We ran r²SCAN+U+rVV10 on HNiO2 (space group Cm) and found that its max. atomic moment is 1.00 μ_B, its magnetisation μ0M is 0.36 T and its energy by which FM order is favored over the best competing order is 3 meV per magnetic atom.
We ran r2SCAN on TiMnFe (space group Cmcm) and found that its max. atomic moment is 2.54 μ_B, its magnetisation μ0M is 0.91 T and its magnitude of the spin polarisation P at the Fermi energy is 55 %.
When V3Fe2Si3N (space group P63/mcm) is calculated with PBEsol, the max. atomic moment is 0.98 μ_B, the magnetisation μ0M is 0.21 T, the magnitude of the spin polarisation P at the Fermi energy is 21 % and the energy by which FM order is favored over the best competing order is 7 meV per magnetic atom.
We ran HSE06 on As3BiMn2Sr2 (space group Imm2) and found that its max. atomic moment is 4.25 μ_B, its magnetisation μ0M is 0.00 T and its energy by which FM order is favored over the best competing order is -328 meV per magnetic atom.
When LiCu9Fe10O20 (space group P2/m) is calculated with r²SCAN+U (remark: the magnetic order is undecided), the max. atomic moment is 3.99 μ_B, the magnetisation μ0M is 0.00 T and the energy by which FM order is favored over the best competing order is -7 meV per magnetic atom.
When Br2CuK4O2 (space group Ibam) is calculated with r2SCAN, the max. atomic moment is 0.59 μ_B, the magnetisation μ0M is 0.00 T and the energy by which FM order is favored over the best competing order is -8 meV per magnetic atom.
When O3Ti2 (space group C2/c) is calculated with r²SCAN+U, the max. atomic moment is 0.62 μ_B, the magnetisation μ0M is 0.00 T and the energy by which FM order is favored over the best competing order is -116 meV per magnetic atom.
When LaTiGe (space group P4/nmm) is calculated with r2SCAN, the max. atomic moment is 0.81 μ_B, the magnetisation μ0M is 0.08 T, the magnitude of the spin polarisation P at the Fermi energy is 21 % and the energy by which FM order is favored over the best competing order is 39.4 meV per magnetic atom.
When MnRuSb (space group P4/nmm) is calculated with r2SCAN, the max. atomic moment is 4.03 μ_B, the magnetisation μ0M is 0.89 T, the magnitude of the spin polarisation P at the Fermi energy is 18 % and the energy by which FM order is favored over the best competing order is 38.8 meV per magnetic atom.
When CrLiTe2 (P-3m1) is measured, the ordered moment is 3.09 μB (for Cr, 1.8 K, neutron powder diffraction). When CrLiTe2 (space group Pnnm) is calculated with r2SCAN, the max. atomic moment is 3.30 μ_B, the magnetisation μ0M is 0.39 T, the magnitude of the spin polarisation P at the Fermi energy is 76 % and the energy by which FM order is favored over the best competing order is 15 meV per magnetic atom.
When CEu2In (space group Cmcm) is calculated with r2SCAN, the max. atomic moment is 6.55 μ_B, the magnetisation μ0M is 0.00 T, the magnitude of the spin polarisation P at the Fermi energy is 0.0 % and the energy by which FM order is favored over the best competing order is -6 meV per magnetic atom.
We ran r2SCAN on AuMnPd (space group Imm2) and found that its max. atomic moment is 4.15 μ_B, its magnetisation μ0M is 0.00 T, its magnitude of the spin polarisation P at the Fermi energy is 0.0 % and its energy by which FM order is favored over the best competing order is -64 meV per magnetic atom.
When Be4MnSc (space group P63mc) is calculated with r2SCAN, the max. atomic moment is 3.25 μ_B, the magnetisation μ0M is 0.00 T, the magnitude of the spin polarisation P at the Fermi energy is 0.0 % and the energy by which FM order is favored over the best competing order is -55 meV per magnetic atom.
When ilmenite-type Cl3MnNa is calculated with r²SCAN+rVV10, the max. atomic moment is 4.44 μ_B, the magnetisation μ0M is 0.00 T and the energy by which FM order is favored over the best competing order is -1 meV per magnetic atom.
When CuFeLaO5Sr (space group P2/m) is calculated with r²SCAN+U, the max. atomic moment is 3.75 μ_B, the magnetisation μ0M is 0.00 T and the energy by which FM order is favored over the best competing order is -116 meV per magnetic atom.
When Co2Mg4O8Pt (space group I4/mmm) is calculated with r²SCAN+U, the max. atomic moment is 2.58 μ_B, the magnetisation μ0M is 0.00 T and the energy by which FM order is favored over the best competing order is -82.1 meV per magnetic atom.
When NaFe3O5 (space group C2/m) is calculated with r²SCAN+rVV10, the max. atomic moment is 3.87 μ_B, the magnetisation μ0M is 0.00 T and the energy by which FM order is favored over the best competing order is -262 meV per magnetic atom.
When BaEuO4Si (space group Cm) is calculated with PBE, the max. atomic moment is 6.61 μ_B, the magnetisation μ0M is 0.73 T, the magnitude of the spin polarisation P at the Fermi energy is 100 % and the energy by which FM order is favored over the best competing order is 1 meV per magnetic atom.
We ran r2SCAN on LiMgMnTe3 (space group Cm) and found that its max. atomic moment is 4.10 μ_B, its magnetisation μ0M is 0.25 T, its magnitude of the spin polarisation P at the Fermi energy is 100 % and its energy by which FM order is favored over the best competing order is 38.7 meV per magnetic atom.
When Ba5C2Mn6P6 (space group Cm) is calculated with r2SCAN, the max. atomic moment is 3.70 μ_B, the magnetisation μ0M is 0.00 T, the magnitude of the spin polarisation P at the Fermi energy is 0.0 % and the energy by which FM order is favored over the best competing order is -461 meV per magnetic atom.
When Ca2O6TaV (space group P21/c) is calculated with PBE, the max. atomic moment is 1.36 μ_B, the magnetisation μ0M is 0.00 T, the magnitude of the spin polarisation P at the Fermi energy is 0.0 % and the energy by which FM order is favored over the best competing order is -18 meV per magnetic atom.
We ran r2SCAN on Ni3Fe2Te2O12 (space group R3) and found that its max. atomic moment is 3.87 μ_B, its magnetisation μ0M is 0.00 T and its energy by which FM order is favored over the best competing order is -39 meV per magnetic atom.
We ran r2SCAN on NaFe2Ni3 (space group P6/mmm) and found that its max. atomic moment is 3.06 μ_B, its magnetisation μ0M is 1.11 T, its magnitude of the spin polarisation P at the Fermi energy is 69 % and its energy by which FM order is favored over the best competing order is 52 meV per magnetic atom.
When K2Mn5Cl12 (space group C2/m) is calculated with r²SCAN+U+rVV10 (remark: the magnetic order is undecided), the max. atomic moment is 4.49 μ_B, the magnetisation μ0M is 0.00 T and the energy by which FM order is favored over the best competing order is 0.0 meV per magnetic atom.